At the PBEsol level, Li2Ga in Cmcm (-1% axial strain in the [010] direction) shows an average volume per atom of 14.9 Å³/atom. In experiments on unstrained Li2Ga (Cmcm), the volume is 15.83 Å³/atom (diffraction). At the MS-PBEl level, beta-molybdenum digermanide (-1.2% axial strain in the [100] direction) shows an average volume per atom of 14.9 Å³/atom. In the lab, unstrained MoGe2 (Pnma) shows a volume of 15.65 Å³/atom (diffraction).